Formula, Space group, Case, Method, Remark, Result, lab value
Y₂Pt₂Te₅, "C2/m, no. 12", -, r²SCAN+rVV10, -, volumetric mass density 7.59 g/cm³; signed distance to the hull of all other phases (positive above) 161 meV/atom; E_coh 4.66 eV per atom; density of states at the Fermi level 0.45 per eV per atom, -
zircon-type yttrium orthovanadate, -, -, "G0W0@r²SCAN, before the exciton", -, "calculated E_g (G0W0, no excitonic correction) 5.20 eV", -
LaMgAlTe4, I-4, -, r²SCAN+rVV10, -, volumetric mass density 5.18 g/cm³; signed distance to the hull of all other phases (positive above) 80 meV/atom; E_coh 3.92 eV per atom, -
SrFeSi, P-6m2, -, DFT-r2SCAN, -, largest site-resolved magnetic moment 2.84 μ_B; magnetic polarization J 0.00 T; energetic preference for ferromagnetism over the lowest-lying alternative ordering -120 meV per magnetic atom, -
NaScGe₂S₆, "C2/c, no. 15", -, DFT-HSE06, -, calculated E_g 2.56 eV, -
Sc2Se3, Fddd, -, DFT-r2SCAN, -, average volume per atom 24.2 Å^3/atom, -
LaNbV₂Se₅, "P1, no. 1", -, r²SCAN+rVV10, -, total magnetic moment per atom 0.07 Bohr magnetons per atom, -
PtSe, "R3̄m, no. 166", treated as non-magnetic, r²SCAN+rVV10, -, volumetric mass density 11.58 g/cm³; E_coh 4.73 eV per atom; density of states at the Fermi level 0.509 per eV per atom, -
Mn₂Ti₇Nb₂N₉, "I4/mmm, no. 139", "double counting: fixed, bands: pbesol, kelvin: 600", PBEsol+DMFT at 600 K with a fixed double counting, -, "magnetic-ion character at the poorer band edge in DMFT, set to 0 if gapless or if a wide band determines the gap 0.00 %", -
LaCo₂AlO₅, "P3c1, no. 158", -, r²SCAN+U, -, total magnetic moment per atom 0.00 Bohr magnetons per atom, -
WReB₄, "P6̄m2, no. 187", -, DFT-r2SCAN, -, B_0 337 GPa, -
rubidium niobate, "R3m, no. 160", -, DFT-HSE06, -, calculated direct gap E_g^dir 4.85 eV, -
HgNi3XeO8, R-3m, -, r²SCAN+U, -, volumetric mass density 5.68 g/cm³; signed distance to the hull of all other phases (positive above) 307 meV/atom, -
In₂V₂Te₅, "P6₃/mmc, no. 194", -, r²SCAN+rVV10, -, average volume per atom 30.4 Å^3/atom, -
Fe₃Ag, "Pm3̄m, no. 221", -, "PBEsol+DMFT at 600 K with a fixed double counting, paramagnetic", -, paramagnetic DMFT band gap 0.0 eV; maximum instantaneous local moment along a single axis (DMFT) 2.63 μ_B; largest long-lived local moment along one axis in paramagnetic DMFT 2.30 μ_B, -
Hf₃TiN₅, "Cm, no. 8", -, DFT-r2SCAN, -, average volume per atom 12.2 Å^3/atom, -
Fe₅Si₂S, "R3̄m, no. 166", -, DFT-r2SCAN, -, total magnetic moment per atom 0.16 Bohr magnetons per atom, -
BiCuNi₂O₆, "Pnnm, no. 58", -, r²SCAN+U+rVV10, -, largest site-resolved magnetic moment 1.62 μ_B; magnetic polarization J 0.00 T; energetic preference for ferromagnetism over the lowest-lying alternative ordering -50 meV per magnetic atom, -
Tl₂Sn₂TaO₅, "P2₁/c, no. 14", -, DFT-r2SCAN, -, ΔE_f -1.77 eV per atom, -
CuPO₃, "Pma2, no. 28", -, DFT-r2SCAN, -, volumetric mass density 3.08 g/cm³; signed distance to the hull of all other phases (positive above) 133 meV/atom; E_coh 4.80 eV per atom, -
MnGaAl₂As₄, "I4̄2m, no. 121", -, DFT-r2SCAN, -, B_0 68 GPa, -
gallium borate, "C2/m, no. 12", -, DFT-r2SCAN, -, average volume per atom 8.1 Å^3/atom, "GaBO3 (R-3c): volume 8.53 Å³/atom (100 K, diffraction)"
ScVWO₇, "P1, no. 1", -, r²SCAN+rVV10, -, total magnetic moment per atom 0.00 Bohr magnetons per atom, -
Mn₂BiSb, "Pmmn, no. 59", -, DFT-r2SCAN, -, ΔE_f -0.14 eV per atom, -
MgTaO, "R3̄m, no. 166", -, DFT-r2SCAN, -, average volume per atom 12.7 Å^3/atom, -
FeNb2O7, P-1, -, r²SCAN+U+rVV10, -, largest site-resolved magnetic moment 3.99 μ_B; magnetic polarization J 0.00 T; energetic preference for ferromagnetism over the lowest-lying alternative ordering -13 meV per magnetic atom, -
Nb4Mn2Ge, Cmmm, -, DFT-r2SCAN, -, volumetric mass density 8.19 g/cm³; signed distance to the hull of all other phases (positive above) 17 meV/atom; E_coh 5.37 eV per atom; density of states at the Fermi level 0.66 per eV per atom, -
VWNi₂, "P2₁/m, no. 11", -, DFT-r2SCAN, -, average volume per atom 12.4 Å^3/atom, -
Pt₂GaSe₅F, "P2₁/m, no. 11", -, r²SCAN+rVV10, -, average volume per atom 21.3 Å^3/atom, -
CaTi₄O₉, "P4/n, no. 85", -, the RPA on formation and cohesion (on r²SCAN's orbitals), from hcp Ti, compound formation energy from RPA total energies -3.17 eV per atom, -
Sc6Ni8Ir8Si7, Fm-3m, -, DFT-r2SCAN, -, volumetric mass density 10.05 g/cm³; signed distance to the hull of all other phases (positive above) 93 meV/atom; E_coh 6.00 eV per atom; density of states at the Fermi level 0.70 per eV per atom, -
CdZr₂O₂, "I4/mmm, no. 139", (103) face, DFT-r2SCAN, -, E_vac − E_F 3.78 eV, -